According to PET-OMAD-S (machine-learned potential), perovskite potassium magnesium trifluoride in Pm-3m has a longitudinal speed of sound in a polycrystal of 6.512 km/s, a transverse speed of sound in a polycrystal of 3.824 km/s and an elastic Debye temperature of 540.6 K. In the lab, it shows a longitudinal speed of sound of 6.683 km/s (perovskite, single crystal, 298 K, Hill average of single-crystal constants, ultrasonic pulse), a transverse speed of sound of 3.934 km/s (perovskite, single crystal, 293 K, Hill average of single-crystal constants, ultrasonic pulse) and a Debye temperature of 556.5 K (perovskite, single crystal, 293 K, from elastic constants, from Hill average velocities, ultrasonic pulse).

At the PET-OMAD-S (machine-learned potential) level, LiCu2Si in Fm-3m shows a longitudinal speed of sound in a polycrystal of 5.457 km/s, a transverse speed of sound in a polycrystal of 2.915 km/s and an elastic Debye temperature of 430.0 K.

At the PBEsol level, ZrHf2B6 in R-3m shows a longitudinal speed of sound in a polycrystal of 7.855 km/s, a transverse speed of sound in a polycrystal of 5.093 km/s and an elastic Debye temperature of 776.0 K.

According to PBEsol, beta-cristobalite SiO2 in I-42d (-3% biaxial strain in the (110) plane) has a longitudinal speed of sound in a polycrystal of 5.139 km/s, a transverse speed of sound in a polycrystal of 3.334 km/s and an elastic Debye temperature of 448.6 K. Experimentally, unstrained SiO2 (amorphous) has a longitudinal speed of sound of 5.95 km/s (isotropic glass). Experimentally, unstrained SiO2 (amorphous, fused quartz) has a transverse speed of sound of 3764 m/s. Experimentally, unstrained SiO2 (α-quartz, P3121) has a Debye temperature of 558 K (low-temperature limit).

According to PET-OMAD-S (machine-learned potential), antifluorite lithium selenide in Fm-3m has a longitudinal speed of sound in a polycrystal of 4.730 km/s, a transverse speed of sound in a polycrystal of 2.853 km/s and an elastic Debye temperature of 361.5 K.

According to PBEsol, Li4Zn4As3P in P-43m has a longitudinal speed of sound in a polycrystal of 5.226 km/s, a transverse speed of sound in a polycrystal of 3.190 km/s and an elastic Debye temperature of 411.9 K.

According to PBEsol, alpha-tin ((001)-plane biaxial strain: -2%) has a longitudinal speed of sound in a polycrystal of 3.637 km/s, a transverse speed of sound in a polycrystal of 1.964 km/s and an elastic Debye temperature of 201.3 K. In the lab, unstrained Sn (I41/amd) shows a longitudinal speed of sound of 3.3 km/s (isotropic) and a transverse speed of sound of 1594 m/s (293 K). In the lab, unstrained Sn (gray, Fd-3m) shows a Debye temperature of 210 K.

At the PBEsol level, In4SbAs3 in P-43m shows a longitudinal speed of sound in a polycrystal of 3.844 km/s, a transverse speed of sound in a polycrystal of 2.052 km/s and an elastic Debye temperature of 220.0 K.

At the PET-OMAD-S (machine-learned potential) level, cubic perovskite CsCaF3 in Pm-3m shows a longitudinal speed of sound in a polycrystal of 4.683 km/s, a transverse speed of sound in a polycrystal of 2.662 km/s and an elastic Debye temperature of 335.5 K.

At the PET-OMAD-S (machine-learned potential) level, ReW in Pm-3m shows a longitudinal speed of sound in a polycrystal of 4.717 km/s, a transverse speed of sound in a polycrystal of 2.122 km/s and an elastic Debye temperature of 287.9 K. When W0.50Re0.50 (alloy, D8b (sigma), P42/mnm) is measured, the Debye temperature is 327 K (calorimetric, low-temperature limit).

According to PBEsol, Al2Os in I4/mmm ((110)-plane biaxial strain: -1%) has a longitudinal speed of sound in a polycrystal of 6.525 km/s, a transverse speed of sound in a polycrystal of 3.975 km/s and an elastic Debye temperature of 548.3 K.

At the PBEsol level, AlB2N2P in I-4m2 ((001)-plane biaxial strain: +2.4%) shows a longitudinal speed of sound in a polycrystal of 11.34 km/s, a transverse speed of sound in a polycrystal of 7.066 km/s and an elastic Debye temperature of 1091 K.

According to PET-OMAD-S (machine-learned potential), Heusler AlPd2Hf in Fm-3m has a longitudinal speed of sound in a polycrystal of 4.189 km/s, a transverse speed of sound in a polycrystal of 1.490 km/s and an elastic Debye temperature of 199.9 K. Experimentally, it has a Debye temperature of 182 K (polycrystal, calorimetric, T³ term of the low-temperature heat capacity).

According to PBEsol, Mo2PbSrO8 in I-4 has a longitudinal speed of sound in a polycrystal of 4.400 km/s, a transverse speed of sound in a polycrystal of 2.259 km/s and an elastic Debye temperature of 308.5 K.

At the PBEsol level, AlB3N4 in P-4m2 (-0.75% biaxial strain in the (100) plane) shows a longitudinal speed of sound in a polycrystal of 13.85 km/s, a transverse speed of sound in a polycrystal of 8.484 km/s and an elastic Debye temperature of 1471 K.

At the PET-OMAD-S (machine-learned potential) level, rock-salt RbCl in Fm-3m shows a longitudinal speed of sound in a polycrystal of 3.100 km/s, a transverse speed of sound in a polycrystal of 1.713 km/s and an elastic Debye temperature of 173.7 K. Experiment gives it a longitudinal speed of sound of 3.094 km/s (rock salt, 300 K, Hill average from single-crystal stiffnesses, ultrasonic pulse), a transverse speed of sound of 1.66 km/s (at 298 K) and a Debye temperature of 165 K.

At the PBEsol level, ScLiS2 in R-3m (uniaxial strain ∥ [1-100]: +0.75%) shows a longitudinal speed of sound in a polycrystal of 6.329 km/s, a transverse speed of sound in a polycrystal of 3.773 km/s and an elastic Debye temperature of 480.6 K.

According to PET-OMAD-S (machine-learned potential), antifluorite lithium sulphide (under 10 GPa) has a longitudinal speed of sound in a polycrystal of 8.628 km/s, a transverse speed of sound in a polycrystal of 4.894 km/s and an elastic Debye temperature of 695.6 K.

According to PBEsol, Na4H3F in Pm-3m has a longitudinal speed of sound in a polycrystal of 5.787 km/s, a transverse speed of sound in a polycrystal of 3.558 km/s and an elastic Debye temperature of 493.5 K.

According to PBE, aluminum antimonide has a longitudinal speed of sound in a polycrystal of 4.639 km/s, a transverse speed of sound in a polycrystal of 2.669 km/s and an elastic Debye temperature of 283.6 K. In the lab, AlSb (F-43m) shows a longitudinal speed of sound of 4.91 km/s, a transverse speed of sound of 2.84 km/s and a Debye temperature of 292 K.

At the PBE level, rock-salt sodium bromide shows a longitudinal speed of sound in a polycrystal of 3.329 km/s, a transverse speed of sound in a polycrystal of 1.905 km/s and an elastic Debye temperature of 208.8 K. As measured, it has a longitudinal speed of sound of 3.284 km/s (298 K), a transverse speed of sound of 1.928 km/s (rock salt, 298 K, Hill average of single-crystal elastic constants, ultrasonic pulse) and a Debye temperature of 225 K (cubic, single crystal).

According to PBEsol, ZnTe in F-43m (-1% biaxial strain in the (110) plane) has a longitudinal speed of sound in a polycrystal of 3.870 km/s, a transverse speed of sound in a polycrystal of 2.042 km/s and an elastic Debye temperature of 224.9 K. In the lab, unstrained ZnTe (F-43m) shows a longitudinal speed of sound of 3.8 km/s (298 K). In the lab, unstrained ZnTe (zincblende, F-43m) shows a Debye temperature of 223 K (from elastic constants, low-temperature limit).

According to PBE, K2HF in P4/mmm has a longitudinal speed of sound in a polycrystal of 4.486 km/s, a transverse speed of sound in a polycrystal of 2.654 km/s and an elastic Debye temperature of 316.9 K.

At the PBEsol level, AgTlY2 in Fm-3m shows a longitudinal speed of sound in a polycrystal of 3.635 km/s, a transverse speed of sound in a polycrystal of 1.878 km/s and an elastic Debye temperature of 215.0 K.